Task: estimate the r2SCAN result for the (001) surface of orthorhombic CaTiO3 (Pnma).
Answer: ionisation energy 6.4 eV

Task: estimate the RPBE result for the (001) surface of Gd2RuCd (P4/mmm).
Answer: H adsorption energy (RPBE) -0.44 eV, RPBE E_ad(CO) -1.714 eV and H adsorption energy minus CO adsorption energy (RPBE) 1.27 eV

Q: What does r2SCAN give for the (01-18) surface of Zr3TaN4 (R-3m)?
A: The r2SCAN E_ads(NH3, molecular) is -0.92 eV.

Q: What does r2SCAN give for the (110) surface of LiCd2InSe4 (Pmn2_1)?
A: The ionisation energy is 6.1 eV.

Task: estimate the HSE06, as a correction to r2SCAN+rVV10 result for the (100) surface of cubic strontium stannate (Pm-3m) (remark: from the mean of two faces 0.7 eV apart).
Answer: ionization energy I from DFT-HSE06 5.74 eV and EA (HSE06, most stable surface) 2.47 eV
Experiment gives SrSnO3 (Pnma) an ionisation energy of 7.923 eV (film, 11 nm, in situ UPS).

Task: estimate the r2SCAN+U result for monoclinic CuMnO2.
Answer: net spin moment 0.0 μB/atom

Task: estimate the r2SCAN+rVV10 result for Ca5In2Sb6 (Pbam).
Answer: shear elastic modulus 24 GPa and Young's modulus E 61 GPa
Experimentally, it has a shear modulus of 21.9 GPa (speed of sound).

Q: What does the study of doping limits (r2SCAN, against HSE06's band edges) give for Ga5As3Te3 (Pmm2)?
A: The n-type pinning energy below the CBM is 0.06 eV, the p-type Fermi level limit above E_v is -0.75 eV and the lower of the two doping limits, each measured into the gap from its band edge is -0.75 eV.

Task: estimate the r2SCAN result for Cu3ZnMn2Ge2Se8 (P-4).
Answer: net spin moment 0.6 μB/atom

Task: estimate the r2SCAN result for TiGeO3 (R-3).
Answer: net spin moment 0.0 μB/atom

Q: What does r2SCAN+rVV10 give for the (102) surface of Mg3HgTe4 (I-42m)?
A: The surface energy γ is 0.4 J/m2.

Q: What does r2SCAN+rVV10 give for MgNi3 (Pm-3m)?
A: The net spin moment is 0.4 μB/atom.